First-principles data

According to r2SCAN, La$_2$Te (R$\bar{3}$m, rhombohedral) has a modulus of rigidity (G) of 13 GPa and an E-modulus of 35 GPa. At the r2SCAN level, GeO$_6$Pt$_2$ (P4$_2$/mnm, tetragonal) shows a theoretical density of 9.96 g cm⁻³ and an atomization energy per atom of 4.59 eV atom⁻¹. At the r2SCAN level, KPd$_3$Tl$_2$ (P6/mmm, hexagonal) shows a mean atomic volume of 22.1 Å^3/atom. According to r²SCAN+rVV10, the (11$\bar{2}$0) surface of AlHgSbTe (R3m, rhombohedral) has an ionization potential of 5.13 eV. According to r2SCAN, the (100) surface of CsPtHg3 (Pm-3m) has a surface energy σ of 0.45 J m⁻². At the r2SCAN level, OS$_4$Zn$_5$ (I$\bar{4}$m2, tetragonal) shows a modulus of rigidity (G) of 36 GPa and an E-modulus of 96 GPa. Experiment gives Ga2Se3 (Cc) a band gap of 2.04 eV (β, 77 K, indirect, electroabsorption). According to r²SCANh, β-digallium triselenide has a computed energy band gap of 2.21 eV. At the r²SCAN+rVV10 level, BBi$_2$O$_5$ (Cmc2$_1$, orthorhombic) shows a magnetization M of 0.00 μB/atom. At the r²SCAN+rVV10 level, CaIrSn (P4/nmm, tetragonal) shows a theoretical density of 8.53 g cm⁻³, a decomposition energy (negative if stable) of 28 meV per atom, an atomization energy per atom of 5.03 eV atom⁻¹ and an electronic density of states at the Fermi level N(E$_F$) of 0.46 per eV per atom. At the r²SCAN+rVV10 level, Sc$_4$SiTe$_3$ (Pm$\bar{3}$m, cubic) shows an incompressibility of 75 GPa. At the r2SCAN level, the (01$\bar{1}$3) surface of Cd$_3$STe$_2$ (P3m1, trigonal) shows a surface energy σ of 0.31 J m⁻². At the HSE06 level, Lu2(CN2)3 (R-3c) shows a computed energy band gap of 5.43 eV. According to perturbation theory (r²SCAN), GeSi2Se6 (C2/c) has an ε$_∞$ used in AMSET of 6.7. At the r2SCAN level, Ba2CrNbO6 (P63/mmc) (remark: without scattering by spins) shows an a-axis lattice thermal conductivity at 300 K (r2SCAN, phonon BTE) of 5.37 W/m-K, a lattice thermal conductivity along the b axis at 300 K (BTE, r2SCAN) of 5.37 W/m-K, a c-axis lattice thermal conductivity at 300 K from the Boltzmann transport equation with r2SCAN of 5.02 W/m-K, an average LTC at 300 K excluding isotope scattering, from r2SCAN Boltzmann transport calculations of 5.31 W/m-K and a largest principal value of the r2SCAN BTE lattice thermal conductivity tensor at 300 K of 5.37 W/m-K. According to r²SCAN+rVV10, LiSr3Sn (Cmcm) has a formation energy per atom of -0.40 eV atom⁻¹. At the r²SCAN+rVV10 level, the (100) surface of SmBi3S6 (P21/m) shows a surface energy σ of 0.44 J m⁻². At the r²SCAN+U level, CaV13O18 (P1) shows an incompressibility of 130 GPa. At the perturbation theory (r²SCAN) level, RbAgHfTe3 (P21/m) shows an ε$_∞$ used in AMSET of 8.5. According to HSE06, Cd$_4$HgTe$_5$ (I$\bar{4}$, tetragonal) has a formation energy per atom of -0.53 eV atom⁻¹. At the r2SCAN level, the (20-21) surface of HfZr (P-6m2) shows a surface energy σ of 1.92 J m⁻². According to r²SCAN+rVV10, BiGaIn$_2$S$_6$ (P2$_1$/m, monoclinic) has an incompressibility of 42 GPa. At the r2SCAN level, the (312) surface of Ni$_2$B (dinickel boride) (I4/mcm, tetragonal) (spin-unpolarized) shows an E$_{vac}$ − E$_F$ of 5.10 eV. At the HSE06 level, Mg$_3$Nb$_2$O$_8$ (C2/m, monoclinic) shows a computed energy band gap of 5.93 eV. When Ge3Nb5 (I4/mcm) is measured, the band gap is 0 eV (a metal, no gap). According to r²SCAN+rVV10, Ge$_3$Nb$_5$ (P6$_3$/mcm, hexagonal) has a computed energy band gap of 0.00 eV. According to r2SCAN, Ge3P4 (P-43m) has a theoretical density of 3.98 g cm⁻³, a decomposition energy (negative if stable) of 45 meV per atom and an atomization energy per atom of 3.57 eV atom⁻¹. At the r²SCAN+U level, RbNiAsO4 (R-3) shows a magnetization M of 0.00 μB/atom. At the r2SCAN level, Ni$_{12}$P$_7$Sc$_2$ (P$\bar{6}$, hexagonal) shows a r2SCAN superconducting coherence length in the clean limit of 899 nm, a clean-limit London penetration depth (r2SCAN) of 127 nm, a r2SCAN product λ⟨ω²⟩ of EPC constant and mean square phonon frequency of 235 meV² and an electron-phonon-coupling-weighted log-average phonon energy of 18.9 meV. When BaGe2 (I41/amd) is measured, the density is 5.6 g/cm³ (alpha-ThSi2 type, high-pressure phase, measured density). At the r2SCAN level, ThSi2-type barium digermanide (I4$_1$/amd, tetragonal) shows a theoretical density of 5.55 g cm⁻³, a decomposition energy (negative if stable) of 49 meV per atom, an atomization energy per atom of 3.85 eV atom⁻¹ and an electronic density of states at the Fermi level N(E$_F$) of 0.37 per eV per atom. Experimentally, CaPtO3 (Cmcm) has a volume of 11.40 Å³/atom (diffraction). According to PBE0, CaPtO3 (Cmcm) has a mean atomic volume of 11.3 Å^3/atom. According to r2SCAN, AlO$_5$SrTa (C2/c, monoclinic) has a formation energy per atom of -3.32 eV atom⁻¹. At the HSE06 level, Hf$_3$Ni$_3$Sb$_4$ (I$\bar{4}$3d, cubic) shows a computed energy band gap of 0.77 eV. According to r2SCAN, CoGe2 (Cmce) has a line resistivity at 8 nm linewidth and 300 K (square cross-section, r2SCAN with any spin-orbit coupling correction) of 31.2 μΩ·cm, a τ$_{Drude}$ (300 K, r2SCAN, SOC-corrected where applicable) of 20.4 fs, a phonon-limited resistivity at 77 K from the Ziman formula (r2SCAN, including any spin-orbit correction) of 2.40 μΩ·cm, an ω$_p$ (r2SCAN + SOC correction, if any) of 3.64 eV, a relative increase in electron-phonon resistivity with temperature at 300 K in r²SCAN (spin-orbit correction included, if any) of 0.372 % per K and a maximum-to-minimum directional resistivity ratio from r2SCAN with any spin-orbit coupling correction of 7.31.